First-principles data

crystal & space group & system & theory & remark & result & experiment \\
\hline
WRhCu4 & F-43m & - & r2SCAN & - & density ρ 12.20 g cm⁻³; mean nearest-neighbour (NN) spacing 2.487 Å; a-axis lattice constant 6.653 Å; W-site bond length averaged over the 16 nearest neighbours 2.789 Å & - \\
Cs$_2$GaF$_5$ & P4/mmm & - & PET-MAD-S 1.6 (machine-learned potential) & - & Hill-averaged shear modulus G$_H$ 14.97 GPa; VRH-averaged elastic modulus E 38.18 GPa; elastic tensor component C$_{11}$ 46.93 GPa; elastic tensor component C$_{12}$ 6.95 GPa; elastic tensor component C$_{13}$ 20.38 GPa; elastic tensor component C$_{33}$ 82.97 GPa & - \\
ordered MgS$_{0.5}$Se$_{0.5}$ & R-3m & - & PET-OMat-S (machine-learned potential) & - & V/N 19.3 Å^3/atom & - \\
CaNiPb & P4/nmm & - & PBEsol & - & formation energy per atom -0.30 eV per atom & - \\
Li$_5$GaO$_4$ & P2/m & - & WC & - & V/N 8.4 Å^3/atom & Li5GaO4 (Pbca): volume 9.60 Å³/atom (diffraction) \\
ScCu$_2$GaO$_4$ & P-3m1 & +1.5% equibiaxial strain in (0001) & PBEsol & - & calculated energy gap 0.95 eV & - \\
TiGe2 & I4/mmm & on the lattice of MoGe2 & r2SCAN & - & mean nearest-neighbour (NN) spacing 2.687 Å; Ti-site bond length averaged over the 10 nearest neighbours 2.713 Å & - \\
Ba$_2$PbSrO$_4$ & Cmmm & - & PBEsol & - & average high-frequency dielectric constant 5.191; directionally averaged long-wavelength refractive index 2.278 & - \\
Ti$_2$Hf$_3$WC$_3$ & P3m1 & - & PET-OMAD-S (machine-learned potential) & - & elastic tensor component C$_{44}$ 47.09 GPa; isotropic Poisson ratio (VRH) 0.285; polycrystalline longitudinal elastic wave velocity v$_l$ 4.785 km s⁻¹; transverse acoustic velocity v$_T$ in polycrystalline form 2.624 km s⁻¹; θ$_D$ from the mean sound velocity 359.0 K & - \\
ordered Al$_{0.25}$Ga$_{0.75}$As$_{0.25}$Sb$_{0.75}$ & Pmm2 & - & r2SCAN & without LO-TO splitting & highest Γ-point phonon frequency 335 cm^-1 & - \\
GaAlBSb3 & C2221 & - & PBEsol & - & V/N 24.6 Å^3/atom & - \\
GeBi2Te4 & R-3m & -2.4% uniaxial strain along [1-100] & rVV10 & - & strain energy 3.163 meV/atom; uniaxial tensile stress (negative in compression) -1.232 GPa & - \\
NbP2 & C2/m & -1% biaxial strain in the (001) plane & PET-OMat-S (machine-learned potential) & without LO-TO splitting & highest Γ-point phonon frequency 394 cm^-1 & - \\
RbCdYBr$_6$ & P312 & - & LAK & doubtful: it includes the strain energy of another functional's geometry & formation energy per atom -1.94 eV per atom & - \\
Cs$_2$TeO$_4$ & I4/mmm & - & TASK & - & orientationally averaged effective hole mass (harmonic average) 1.792 m_e & - \\
SO2 & P212121 & at 4 GPa & HSE06+D3(BJ) & - & calculated energy gap 3.71 eV & - \\